{"formula": "O8 Si3 Ti1", "sg": "#156", "xc": "MACE-MPA-0 (machine-learned potential)", "volume [Å³/atom]": 19}
{"formula": "B1 indium nitride", "xc": "PBE+D4", "remark": "doubtful", "density of states within about 0.4 eV of the Fermi level [states/eV per atom]": 0.044}
{"formula": "Gd1 Li1 Se2", "sg": "#166", "xc": "r2SCAN+D4", "largest spin moment on one atom [μB]": 6.982}
{"formula": "rock-salt tin arsenide", "sg": "#225", "xc": "DFT-PBE", "remark": "doubtful", "density of states within about 0.4 eV of the Fermi level [states/eV per atom]": 0.383}
{"formula": "nickel oxide(101) slab", "sg": "#131", "case": "9.7 Å film", "xc": "rigid-ion Morse (force field)", "surface energy [J/m2]": 0.9}
{"formula": "ordered Hf0.5Zr0.5Ge0.5Si0.5O4", "sg": "#82", "xc": "DFT-PBEsol", "formation energy [eV/atom]": -3.0}
{"formula": "sanmartinite (zinc tungstate)", "xc": "HSE06@PBE", "computed smallest direct gap [eV]": 4.717}
{"formula": "zinc-blende ZnS(110) slab", "sg": "#216", "case": "3.9 Å film", "xc": "DFT (r2SCAN)", "mean distance to the nearest neighbour [Å]": 2.244, "distance between the film's outermost nuclei [Å]": 2.177, "shortest distance between two atoms [Å]": 2.244}
{"formula": "Mo1 Ta1 W1(100) slab", "sg": "#42", "case": "6.4 Å film", "xc": "EAM (force field)", "surface energy [J/m2]": 2.6}
{"formula": "Al8 In3 Pb1", "sg": "#164", "xc": "MACE-MPA-0 (machine-learned potential)", "remark": "doubtful: it relaxed to a cell whose proportions differ from the given one's by over 8%", "elastic constant C44 [GPa]": 13.82, "highest zone-centre vibration of the computed cell [cm⁻¹]": 256.5, "energy of mixing from InAl2 and PbAl2 in the P-3m1 structure [meV/atom]": 5.973, "Poisson's ratio (Hill average)": 0.408, "longitudinal speed of sound in a polycrystal [km/s]": 3.543, "transverse speed of sound in a polycrystal [km/s]": 1.397}
{"formula": "carbon", "sg": "#166", "case": "two-dimensional structure, 1 layer", "xc": "DFT (LDA)", "cleavage energy [J/m2]": 0.1}
{"formula": "ordered W0.5Mo0.5Te2", "sg": "#51", "xc": "rSCAN", "remark": "doubtful: it includes the strain energy of another functional's geometry", "formation energy [eV/atom]": -0.2}
{"formula": "Pt1 Se4 Sn1", "sg": "#74", "case": "Fe on the Pt site, 1 in 4", "xc": "DFT (r2SCAN)", "remark": "doubtful", "substitution energy [eV]": 1.2}
{"formula": "PbCdSSe", "sg": "P63mc", "xc": "DFT-PBE", "remark": "without LO-TO splitting", "highest zone-center phonon frequency [cm-1]": 209}
{"formula": "Cu7 In1 O4", "sg": "#10", "case": "neutral vacancy on the O sublattice (3-fold site), 24-atom cell, from the pure elements", "xc": "MACE-MPA-0 (machine-learned potential)", "formation energy [eV]": 2.2}
{"formula": "ordered Sn0.5Ge0.5HfO3", "case": "two-dimensional structure", "xc": "PBE0@PBE", "remark": "doubtful", "ionization energy [eV]": 7.0}
{"formula": "cobalt aluminide", "sg": "#166", "case": "Ru on the Co site, 1 in 16", "xc": "optB88-vdW", "remark": "doubtful", "net spin moment of the cell [μB]": 5.929}
{"formula": "Au", "sg": "Fm-3m", "xc": "DFT (r2SCAN)", "density of states within about 0.4 eV of the Fermi level [states/eV per atom]": 0.281}
{"formula": "Au1 Co1 Ge1 Si1(100) slab", "sg": "#31", "case": "5.4 Å film", "xc": "DFT-PBE", "remark": "doubtful: it includes the strain energy of another functional's geometry", "surface energy [J/m2]": 1.1}
{"formula": "WMo3", "sg": "R-3m", "case": "(0001) surface, 5.5 Å film", "xc": "DFT-PBE", "density of states within about 0.2 eV of the Fermi level [states/eV per atom]": 1.126}
{"formula": "CoSi2", "sg": "P-3m1", "case": "(11-20) surface, 4.2 Å film", "xc": "PET-MAD-S 1.6 (machine-learned potential)", "surface energy [J/m2]": 1.4}
{"formula": "CuPt-type In0.5Ga0.5P(11-20) slab", "case": "8.1 Å film", "xc": "PW91", "electron affinity [eV]": 3.8}
{"formula": "ordered In0.5Al0.5N(010) slab", "sg": "#26", "case": "17.4 Å film", "xc": "PBE0@PBE", "ionization energy [eV]": 6.3}
{"formula": "ordered Sn0.5Ge0.5Se2", "sg": "#10", "case": "two-dimensional structure, 1 layer", "xc": "PBE+D3(BJ)", "cleavage energy [J/m2]": 0.4}
{"formula": "AgBiPCl", "sg": "R3m", "case": "sheet, 3 layers", "xc": "r2SCAN+D3(BJ)", "cleavage energy [J/m2]": 1.3}
{"formula": "3C-silicon carbide(110) slab", "sg": "#216", "case": "7.7 Å film, hydrogen-capped", "xc": "PBE+D3(BJ)", "surface energy relative to the bulk and H2 molecules [J/m²]": 0.193}
{"formula": "δ-Al3Ni2", "case": "neutral vacancy on the Al sublattice (6-fold site), 30-atom cell, Al-rich", "xc": "PET-OMat-S (machine-learned potential)", "formation energy [eV]": 2.8}
{"formula": "Ni1 Ru1 Si2", "case": "slab model of the (110) surface, about 8 Å thick", "xc": "DFT-PBEsol", "lattice constant a [Å]": 4.113, "lattice constant b [Å]": 5.511, "mean distance to the nearest neighbour [Å]": 2.411, "height between the outermost atoms [Å]": 6.285}
{"formula": "Rh3Si2", "sg": "P-3m1", "case": "(0001) surface, 5.0 Å film", "xc": "DFT-PBEsol", "density of states within about 0.2 eV of the Fermi level [states/eV per atom]": 0.572}
{"formula": "Ir1 O5 W1(010) slab", "sg": "#38", "case": "7.8 Å film", "xc": "DFT-PBE", "work function [eV]": 5.6}
{"formula": "Ir2 Zn11", "sg": "#217", "xc": "DFT-PBEsol", "lattice constant a [Å]": 8.987, "measured": "a = 9.107 Å (diffraction)"}
{"formula": "O4 Ta1 V1(100) slab", "sg": "#65", "case": "13.2 Å film", "xc": "DFT-PBE", "surface energy [J/m2]": 0.9}